First-principles data

With PBE0@PBE, we obtain for InGaAlN3 (space group Cm) a computed band gap of 3.09 eV.

Calculations on Zr2CS MAX phase (space group P6_3/mmc) (+2.4% biaxial strain in the (11-20) plane) with LDA yield a density of states within about 0.2 eV of the Fermi level of 0.204 states/eV per atom.

Calculations on Ti2NbTa2C5 (space group R3m) (at 3 GPa) with GGA-PBEsol yield a density of states within about 0.2 eV of the Fermi level of 0.300 states/eV per atom.

Calculations on ordered InTe0.5S0.5 (space group R-3m) with GGA-PBEsol yield a density of states within about 0.2 eV of the Fermi level of 0.480 states/eV per atom and a mean Fermi velocity of 7.378 10⁵ m/s.

Calculations on CoNiSi2 (space group Pmc2_1) (at 3 GPa) with LDA yield a density of states within about 0.2 eV of the Fermi level of 0.343 states/eV per atom.

With PET-MAD-S 1.6 (machine-learned potential), we obtain for ordered Mg0.75Zn0.25O (space group Pm-3m) (-1.2% uniaxial strain along [111]) an energy relative to the unstrained cell of 1.304 meV/atom and a uniaxial stress, positive in tension of -3.776 GPa.

With GGA-PBEsol, we obtain for Cs2PbGeI6 (space group Fm-3m) a bulk modulus of 19 GPa.

Calculations on CoNi2Si6 (space group Immm) (at 2.5 GPa) with r²SCAN yield a density of states within about 0.2 eV of the Fermi level of 0.119 states/eV per atom.

With GGA-PBE, we obtain for an atomically thin sheet of TiSn3S4Se4 (remark: doubtful) a work function of 6.06 eV.

With GGA-PBEsol, we obtain for LaYGa2O6 (space group P4/mmm) a volume of 11.2 Å³ per atom.

Calculations on BiTiO3 (space group R-3c) with SevenNet-l3i5 (machine-learned potential) yield a lowest optical phonon at the zone centre (negative if imaginary) of -103.2 cm⁻¹.

Calculations on hcp Os with GGA-PBE (remark: without LO-TO splitting) yield a highest zone-center phonon frequency of 214 cm⁻¹.

Calculations on ZrTaC2 (space group P4/mmm) with PET-OMAD-S (machine-learned potential) yield a volume of 11.7 Å³ per atom.

Calculations on SnSi2Ge3 (space group P3m1) with GFN1-xTB (tight binding) yield a bulk modulus of 69 GPa.

With GGA-PBEsol, we obtain for BiRuO3 (space group R3c) a lowest optical phonon at the zone centre (negative if imaginary) of 85.84 cm⁻¹.

Calculations on NbSbBr (space group P3m1) with AM05 yield a density of states within about 0.2 eV of the Fermi level of 0.658 states/eV per atom and a mean Fermi velocity of 3.630 10⁵ m/s.

With GGA-PBE, we obtain for zinc-blende AlAs (space group F-43m) a static dielectric constant of 11.6. As measured, it has a static permittivity of 10.1 (zincblende, 298 K).

With GGA-PBE, we obtain for B-phase VO2 a lattice constant a of 12.00 Å, a lattice constant b of 3.714 Å, a lattice constant c of 6.433 Å, a density of 4.019 g/cm³, a mean distance to the nearest neighbour of 1.811 Å and a β of the conventional cell of 107.0 °. In the lab, it shows a = 12.093, b = 3.702, c = 6.433 Å (on the paper's own axes) and a density of 4.05 g/cm³ (VO2(B)).

Calculations on Ni with GGA-PBE yield a net magnetic moment of 0.64 μB per atom. In experiments on it, the saturation moment per atom is 0.6155 μB.

With GGA-PBE, we obtain for CdS (space group Fm-3m) (on the lattice of MnS) a bulk modulus of 156 GPa. In the lab, unstrained CdS (P63mc) shows a bulk modulus of 62 GPa.

Calculations on ZrS2 (space group P-3m1) with PET-OMat-S (machine-learned potential) (remark: doubtful: it includes the strain energy of another functional's geometry) yield an energy relative to the P21/c structure of -55.53 meV/atom.

Calculations on gray antimony (Sb) (-1% biaxial strain in the (0001) plane) with SevenNet-0 (machine-learned potential) yield a volume of 31.8 Å³ per atom. When unstrained Sb (R-3m) is measured, the volume is 30.21 Å³/atom (299 K, diffraction).

With LDA, we obtain for an atomically thin sheet of InSe an electron affinity of 3.95 eV.

Calculations on Mg2TlInH6 (space group P4/mmm) (+1.2% biaxial strain in the (100) plane) with PET-OMat-S (machine-learned potential) yield a volume of 13.2 Å³ per atom.

Calculations on InAlPAs (space group R3m) with LDA yield a volume of 23.4 Å³ per atom.

With WC, we obtain for YScN2 (space group P4/mmm) (+3.6% shear strain between [001] and [110]) a lowest optical phonon at the zone centre (negative if imaginary) of -167.6 cm⁻¹.

Calculations on Sr2InTaO6 (space group P4/mmm) with LDA yield a volume of 13.3 Å³ per atom. In the lab, Sr2InTaO6 (C2/m) shows a volume of 13.61 Å³/atom (diffraction).

Calculations on ZnHgSTe (space group Pmm2) (+4.5% shear strain between [100] and [001]) with Stillinger-Weber (force field) yield an energy relative to the unstrained cell of 4.629 meV/atom and a shear stress of 1.246 GPa.

With GGA-PBEsol, we obtain for TlInSeTe (space group Ima2) (+1% biaxial strain in the (010) plane) a hole mass (harmonic mean over directions) of 0.323 m_e, an energy relative to the unstrained cell of 0.791 meV/atom and a mean in-plane stress, positive in tension of 0.543 GPa.

With GGA-PBEsol, we obtain for YAl4BN6 (space group P3m1) a hole mass (harmonic mean over directions) of 0.952 m_e.

With LDA, we obtain for In2Ga2NAs3 (space group Pm) a volume of 21.4 Å³ per atom.

With PET-OMAD-S (machine-learned potential), we obtain for PbSn4S5 (space group I4/mmm) (+0.75% biaxial strain in the (001) plane) a volume of 24.4 Å³ per atom.